Within EAM (force field), cubic Co2FeMg (#225) is found to have a lowest optical-branch frequency at the BZ center (negative for an imaginary mode) of 167.9 cm⁻¹.

hexagonal ordered W0.5Mo0.5S2 (#187) was studied in DFT (PBE), where its directionally averaged hole effective mass (harmonic mean) equals 0.671 m_0.

orthorhombic CdInGaO4 (#74) was studied in DFT (PBE), where its unit cell dimension a equals 6.282 Å, its b-axis lattice constant equals 6.499 Å, its c lattice constant equals 9.051 Å, its ρ equals 6.488 g/cc, its average nearest-neighbor distance equals 2.088 Å and its shortest Cd–X distance (X in the first shell) equals 2.194 Å.

In experiments on Li2O (Fm-3m), the Young's modulus is 140 GPa (ceramic), the C11 is 202 GPa (300 K, inelastic neutron scattering), the C12 is 21.5 GPa (300 K, inelastic neutron scattering) and the C44 is 59 GPa (300 K, inelastic neutron scattering). Within DFT-LDA, Li2O (Fm-3m) is found to have a polycrystalline shear modulus in the Voigt-Reuss-Hill approximation of 79.67 GPa, a Hill-averaged Young's modulus of 186.5 GPa, a single-crystal elastic constant C11 of 229.4 GPa, a single-crystal elastic constant C12 of 26.63 GPa and a single-crystal elastic constant C44 of 67.78 GPa.

Within DFT (PBE), Ta2Si (I4/mcm) is found to have a density of states within about 0.2 eV of the Fermi energy of 0.548 states/eV per atom.

Within PW91, rock-salt sodium bromide (#225) (+4.5% biaxial strain in the (001) plane, other dimensions held) is found to have an E_strain of 12.06 meV atom⁻¹ and an average in-plane normal stress (+ tensile, − compressive) of 1.642 GPa.

rhombohedral In2AlN3 (#146) was studied in DFT-LDA (remark: doubtful: it includes the strain energy of another functional's geometry), where its formation enthalpy equals -0.80 eV/atom.

hexagonal HfWN2 (#174) (+1.6% biaxial strain in the (0001) plane) was studied in DFT (PBE), where its atomic volume equals 11.9 A^3/atom.